Calculated properties

Calculations on trigonal PbSiGe2 (#156) (-2.4% uniaxial strain along [1-100]) with DFT (PBEsol) yield an E(ε) − E(0) of 4.045 meV atom⁻¹ and a uniaxial stress (+ tensile, − compressive) of -1.918 GPa. Calculations on V2SnGeH2 (Pmm2) with DFT (PBE) yield a formation enthalpy of -0.01 eV per atom. Calculations on monoclinic zinc selenate (#13) (on the lattice of ZnWO4) with DFT (PBE) yield an average nearest-neighbor distance ⟨d_NN⟩ of 1.843 Å and an average of the 6 shortest interatomic distances from the Se site of 1.909 Å. With r2SCAN meta-GGA, we obtain for rhombohedral AsSbSe3 (#160) a hole effective mass m_h* harmonically averaged over directions of 0.455 m_e. Calculations on a sheet of ordered W0.5Mo0.5Se2 with DFT (PBE) yield an ionization potential of 5.22 eV. With PET-MAD-S 1.6+D3(BJ) (machine-learned potential), we obtain for rhombohedral sodium tetrafluoroantimonate (#166) a formation enthalpy of -2.59 eV per atom. With DFT (PBEsol), we obtain for orthorhombic ordered InP0.25As0.75 (#25) a theoretical density of 5.391 g/cm^3, an average nearest-neighbor distance ⟨d_NN⟩ of 2.595 Å, a lattice constant a of 4.271 Å, a lattice parameter b of 8.554 Å, a c of 6.028 Å and an average of the 4 shortest interatomic distances from the In site of 2.615 Å. With r2SCAN meta-GGA, we obtain for orthorhombic ordered PbS0.375Se0.625 (#47) a total energy with respect to the Pm-ordered phase of 2.496 meV atom⁻¹. Calculations on MnP-type nickel monosilicide (-2% uniaxial strain along [001]) with DFT (PBE) yield a lattice constant a of 5.149 Å, a lattice parameter b of 3.429 Å, a c of 5.491 Å, a theoretical density of 5.945 g/cm^3, an average nearest-neighbor distance ⟨d_NN⟩ of 2.285 Å and a smallest first-neighbour distance of nickel of 2.285 Å. Experiment gives NiSi (Pnma) a = 5.182, b = 3.334, c = 5.619 Å (powder X-ray diffraction, on the paper's own axes). Experiment gives unstrained NiSi (B31 (MnP type), Pnma) a density of 5.86 g/cm³. With r2SCAN meta-GGA, we obtain for hexagonal Pb3C2Ge (#186) (remark: doubtful: it includes the strain energy of another functional's geometry) a formation enthalpy of 1.15 eV per atom. Calculations on tetragonal Fe5Co2PdNi2 (#123) (at 4 GPa) with vdW-DF-cx yield a calculated electronic band gap of 0.00 eV. With DFT (PBEsol), we obtain for monoclinic ordered Sn0.25Si0.5Ge0.25Se2 (#3) a hole effective mass m_h* harmonically averaged over directions of 1.496 m_e.